Ho3SbO3 (C2/m): calculated and measured properties

### Volume
| source | value | notes |
|---|---|---|
| r2SCAN | 18.07 Å³/atom | calculated |
| measured | 18.28 Å³/atom | 293 K, diffraction |